| Crystal | Symmetry | Case | measured | Theory | Result |
|---|---|---|---|---|---|
| trigonal HfSSe | P3m1 | external pressure of 2 GPa | - | evGW0@r2SCAN | theoretical smallest direct gap 2.100 eV |
| monoclinic Li2GeI4 | C2/m | - | - | WC | theoretical smallest direct gap 2.030 eV |
| tetragonal AuCuAl2Se4 | I-4 | [100]–[001] shear strain: +2.25% | - | HSE06 hybrid DFT | theoretical smallest direct gap 1.755 eV; energy relative to the unstrained cell 1.109 meV/atom; shear stress 0.690 GPa |
| chalcostibite CuSbS2 | Pnma | - | smallest direct gap 1.41 eV (orthorhombic chalcostibite, powder, UV-VIS-NIR diffuse reflectance) | HSE06+D3(BJ) | theoretical smallest direct gap 1.853 eV |